Calculated properties

Within r2SCAN+U, wolframite-type iron(II) tungstate is found to have a cell volume per atom of 11 Å³ per atom. When it is measured, the volume is 11.26 Å³/atom (diffraction).
Within OFR2, FeCo3Ga4 (space group Im-3m) is found to have a cell volume per atom of 11 Å³ per atom.